Computed values

Calculations on FrRa2SbBr2 (P63/mmc) with r2SCAN+rVV10 yield a net magnetic moment of 0.00 μB/atom.
Calculations on GaRhI6 (Fdd2) with r²SCAN yield a density of 5.45 g/cm³, an energy above competing phases of 47 meV/atom and a cohesive energy of 2.40 eV/atom.
Calculations on YMoF6 (Fm-3m) with r2SCAN+U yield a density of 3.28 g/cm³ and an energy above competing phases of 54 meV/atom.
With HSE06+D3, we obtain for TlBiS2 (R-3m) a volume of 25.8 Å³/atom. Measurements on it find a volume of 26.59 Å³/atom (295 K, diffraction).
With r2SCAN+U, we obtain for CuMn(HF2)2F2 (P21/c) a largest atomic moment of 4.09 μB, a magnetisation of 0.40 T and a lead of parallel spins over the best other order of 6 meV per magnetic atom.
With r2SCAN+U, we obtain for VMoF5 (C2/c) a largest atomic moment of 2.23 μB, a magnetisation of 0.00 T and a lead of parallel spins over the best other order of -7 meV per magnetic atom.
With r2SCAN+rVV10, we obtain for Pb25O42 (Cm) (no spin) a formation energy of -1.04 eV/atom.
With r2SCAN+D4, we obtain for ZrOSe (P3m1) a net magnetic moment of 0.00 μB/atom.
Calculations on Pb2ZnWO6 (Pmn21) with an optimally tuned hybrid (PBE-based, with a spin-orbit correction) yield a calculated excess of the least direct gap over the band gap, by the optimally tuned hybrid of 0.06 eV.
With HSE06, we obtain for TlLuO2 (R-3m) a volume of 16.3 Å³/atom.
Calculations on brizziite (NaSbO3) with HSE06 yield a calculated band gap of 4.69 eV. When it is measured, the band gap is 3.6 eV (ilmenite).
With r²SCAN, we obtain for U3As2P (P-3m1) a volume of 24.6 Å³/atom.
With r2SCAN+U, we obtain for Hg2MnF6 (P-31m) a largest atomic moment of 4.24 μB, a magnetisation of 0.00 T and a lead of parallel spins over the best other order of -5 meV per magnetic atom.
With r2SCAN+U, we obtain for LiCrSi2O6 (C2/c) (remark: the magnetic order is undecided) a net magnetic moment of 0.00 μB/atom.
With PBE, we obtain for TaVOs4Ga2 (P4/mmm) a density of 16.14 g/cm³, an energy above competing phases of 7 meV/atom, a cohesive energy of 6.79 eV/atom and a states at Fermi level of 0.15 per eV per atom.
With r2SCAN+U, we obtain for RbCoO2 (Pna21) a calculated band gap of 1.67 eV.
Calculations on KAgO2 (Imma) with r2SCAN+rVV10 yield a net magnetic moment of 0.00 μB/atom.
With r²SCAN, we obtain for Li3P2O2N3 (P21) a formation energy of -1.61 eV/atom.
With r²SCAN, we obtain for Ba5(O2)4(OH)2 (P1) a density of 5.30 g/cm³ and a cohesive energy of 4.57 eV/atom.
With r2SCAN+U+rVV10, we obtain for CsCrCl3 (Cmcm) a formation energy of -1.79 eV/atom.
With r²SCAN, we obtain for Ti6Al2H (P-3m1) a formation energy of -0.35 eV/atom.
With PBE, we obtain for AlSbO4 (P21/c) a volume of 10.7 Å³/atom.
Calculations on CsCoCl4 (P21/c) with r2SCAN+U+rVV10 yield a formation energy of -1.24 eV/atom.
Calculations on K5Co2Fe3O10 (I-4) with r2SCAN+U yield a largest atomic moment of 3.68 μB, a magnetisation of 0.08 T and a lead of parallel spins over the best other order of -311 meV per magnetic atom.
With r2SCAN+rVV10, we obtain for B3O4F (Pc) a calculated band gap of 6.24 eV.
Calculations on PbMnO4 (I41md) with r2SCAN+U yield a net magnetic moment of 0.00 μB/atom.
With PBE, we obtain for RhPtIn (Pnma) a volume of 16.6 Å³/atom.
With PBE, we obtain for CeGa2 (Imma) a density of 7.13 g/cm³, an energy above competing phases of 39 meV/atom, a cohesive energy of 3.76 eV/atom and a states at Fermi level of 2.29 per eV per atom.
Calculations on Cr3N2H (R-3m) with PBE yield a largest atomic moment of 0.46 μB, a magnetisation of 0.00 T, a size of the spin polarisation at Fermi level of 0.0 % and a lead of parallel spins over the best other order of -1 meV per magnetic atom.
Calculations on Cs2SiF6 (P-3m1) with r²SCAN yield a formation energy of -3.42 eV/atom. Measurements on Cs2SiF6 (Fm-3m) find a formation enthalpy of -2801 kJ/mol (298 K).
With r²SCAN, we obtain for ZnCr2Se4 (Fd-3m) a formation energy of -0.87 eV/atom.
With PBE, we obtain for Co2SnO5(OH) (Cm) a net magnetic moment of 0.10 μB/atom.